compound  space group  case  theory  result  measured
VPt  P4/mmm  -  DFT (LDA)  V/N 14 Å3/atom  volume 14.08 Å³/atom (diffraction)
Na2SrSe2  No. 164  (11-20) in-plane biaxial strain of -1%  DFT-HSE06  length of lattice vector a 4.589 Å; cell length c 7.452 Å; theoretical density 3.532 g cm⁻³; mean nearest-neighbour distance 2.910 Å; shortest center-to-vertex distance in the Se coordination polyhedron 2.849 Å; first-shell Se bond distance (max.) 3.181 Å  -